Computed values

ordered Mg$_{0.25}$Zn$_{0.75}$S$_{0.25}$Se$_{0.75}$ in P3m1 | r2SCAN (remark: without LO-TO splitting) | highest-frequency Γ mode without LO–TO splitting 339 cm^-1
ordered SnS$_{0.5}$Se$_{1.5}$ in C2/m | LDA | calculated minimum vertical band gap 0.354 eV
AgAuSb in P4/nmm | PET-MAD-S 1.6 (machine-learned potential) | mean atomic volume 21.6 Å³ per atom
ordered Hf$_{0.5}$Zr$_{0.5}$CoAs in P$\bar{4}$m2 | revPBE0 | mean atomic volume 16.1 Å³ per atom
Cu$_{2}$HgCl$_{2}$Br$_{2}$ in C2 | HSE06 (remark: without LO-TO splitting) | highest-frequency Γ mode without LO–TO splitting 221 cm^-1
In$_{3}$BP$_{4}$ in Pmm2 | BEEF-vdW (remark: doubtful: it includes the strain energy of another functional's geometry) | E$_{form}$ -0.05 eV/atom
LaY$_{3}$O$_{4}$Br$_{2}$I$_{2}$ in I4mm | LDA | E$_{form}$ -3.26 eV/atom
potassium metaniobate (KNbO$_{3}$) in P4mm | MACE-MPA-0 (machine-learned potential) | mean atomic volume 13.7 Å³ per atom; vs measured: volume 12.98 Å³/atom (diffraction)